Computed values

Within LAK, tetragonal AgTi₂ [I4/mmm] is found to have a DOS within ~0.2 eV of E_F of 0.561 states/eV per atom and a mean carrier speed at the Fermi energy of 3.889 10⁵ m/s. zinc telluride ((110) plane strained biaxially by -1.5%, remaining dimensions unchanged) was studied in PBEsol+D3(BJ), where its direction-averaged hole mass m_h (harmonic mean) equals 0.199 m_0, its elastic strain energy equals 5.220 meV/atom and its mean biaxial stress (tension positive) equals -2.113 GPa. As measured, unstrained ZnTe (zincblende, F-43m) has a hole mass of 0.6 m_e. rock-salt zinc(II) selenide was studied in WC, where its DOS within ~0.2 eV of E_F equals 0.292 states/eV per atom and its mean carrier speed at the Fermi energy equals 5.061 10⁵ m/s. Within GGA-PBEsol, matlockite-type SrFCl [P4/nmm] is found to have an atomic volume of 19.2 Å^3/atom. Measurements on SrFCl (P4/nmm) find a volume of 19.74 Å³/atom (diffraction).